DFT results

* ZrGe₃O₈ [#21], -0.5% biaxial strain in the (001) plane: PET-OMat-S (machine-learned potential) volume 11.7 A^3/atom
* MoWO₅ [#107]: vdW-DF-cx volume 17.5 A^3/atom
* NiHg₄ [#229], at 3 GPa: r2SCAN volume 21.8 A^3/atom
* lead zirconate titanate 50/50 [#99], -3.6% biaxial strain in the (110) plane: PBEsol volume 12.9 A^3/atom
* HfSi₂O₆ [#21], at 8 GPa: PBE volume 15.9 A^3/atom
* 24R-carborundum, +3% biaxial strain in the (0001) plane: MACE-MPA-0 (machine-learned potential) volume 11.1 A^3/atom; vs observed: unstrained SiC (24-layer polytype, R3m): volume 10.37 Å³/atom (diffraction)
* InGa₃As₄ [#160]: PBE volume 25.2 A^3/atom
* elemental cadmium [#166]: r2SCAN volume 21.9 A^3/atom; vs observed: Cd (P63/mmc): volume 21.59 Å³/atom (diffraction)